At the PET-OMAD-S (machine-learned potential) level, RuCu$_2$Al in Pmmm, No. 47 shows a Hill-averaged shear modulus G$_H$ of 75.70 GPa, a Young's modulus (Voigt–Reuss–Hill average) of 198.5 GPa, a VRH Poisson's ratio of 0.311, an aggregate compressional wave velocity V$_P$ of 5.683 km s⁻¹, a transverse acoustic velocity v$_T$ in polycrystalline form of 2.975 km s⁻¹ and a Debye temperature derived from elastic moduli of 428.2 K. At the GGA-PBEsol level, barium disilicide in P$\bar{3}$m1, No. 164 (keeping the CaSi$_2$ lattice) shows a nearest-neighbor distance averaged over all atoms of 2.563 Å and an avg. NN distance at the Ba site (6 neighbors) of 3.122 Å. At the WC level, TiAg$_2$Au in Fmmm, No. 69 shows a density of states within about 0.4 eV of the Fermi energy of 1.067 states/eV per atom, a spin polarisation near the Fermi level of 29.38 % and a maximum spin magnetic moment on a single atom of 0.615 μB. At the PET-MAD-S 1.6+D3(BJ) (machine-learned potential) level, Hg4At3Br5 in Cm shows a K$_0$ of 10 GPa. At the r²SCAN level, AgGa$_3$As$_2$Se$_2$ in P$\bar{4}$m2, No. 115 shows a wavenumber of the lowest-lying optical phonon at the Brillouin zone centre (negative if imaginary) of 31.32 cm^-1, an isotropic average of the lattice thermal conductivity tensor at 300 K of 2.587 W/m·K, a lattice thermal conductivity perpendicular to the c axis at 300 K of 3.331 W/m·K and a lattice thermal conductivity (κ$_{xx}$ + κ$_{yy}$ + κ$_{zz}$)/3 at 300 K with one isotope per element of 2.614 W/m·K. At the r²SCAN level, Ga3AlBN5 in R3m shows an E$_{form}$ of -0.74 eV/atom. At the r²SCAN level, HfTa$_3$C$_4$ in Pm$\bar{3}$m, No. 221 shows a cell volume per atom of 11.4 Å^3/atom. At the r2SCAN+D3(BJ)-ATM level, Cs$_2$TlPO$_4$ in Imm2, No. 44 (remark: without LO-TO splitting) shows a maximum zone-center phonon frequency (no LO-TO splitting) of 1021 cm^-1. According to GGA-PBEsol, ordered Mg$_{0.8}$Zn$_{0.2}$O in Immm, No. 71 (under an applied pressure of 4 GPa) has a wavenumber of the lowest-lying optical phonon at the Brillouin zone centre (negative if imaginary) of 142.4 cm^-1, an isotropic average of the lattice thermal conductivity tensor at 300 K of 22.43 W/m·K and a lattice thermal conductivity (κ$_{xx}$ + κ$_{yy}$ + κ$_{zz}$)/3 at 300 K with one isotope per element of 23.47 W/m·K. Measurements on unstrained Ag (Fm-3m) find a band gap of 0 eV (a metal, no gap). At the v2-sregTM level, elemental silver in Fm$\bar{3}$m, No. 225 (uniaxial ε_[111] = +1.6%, ε$_⊥$ = 0) shows a calculated electronic band gap of 0.00 eV. According to MACE-MPA-0 (machine-learned potential), VPtGa in P$\bar{6}$2m, No. 189 (remark: without LO-TO splitting) has a maximum zone-center phonon frequency (no LO-TO splitting) of 219 cm^-1. According to SOGGA, YPd$_2$Sn in Fm$\bar{3}$m, No. 225 (under an applied pressure of 10 GPa) has a density of states within about 0.2 eV of the Fermi energy of 0.492 states/eV per atom and a ⟨v$_F$⟩ of 4.945 10⁵ m/s. According to rev-vdW-DF2, La4Sn3PbO4 in I4mm (remark: doubtful) has a density of states within about 0.4 eV of the Fermi energy of 0.325 states/eV per atom. According to r2SCAN+rVV10, CaTl$_2$Br$_4$ in C2/m, No. 12 (remark: doubtful: it relaxed to a cell whose proportions differ from the given one's by over 8%) has an E$_{form}$ of -1.71 eV/atom. According to SOGGA, Cs$_3$NaTe in Pm$\bar{3}$m, No. 221 has a calculated electronic band gap of 0.31 eV. According to DFT-LDA, Hf$_3$TaO in Pm$\bar{3}$m, No. 221 (uniaxial strain ∥ [110]: +4.5%) (remark: without LO-TO splitting) has a maximum zone-center phonon frequency (no LO-TO splitting) of 591 cm^-1.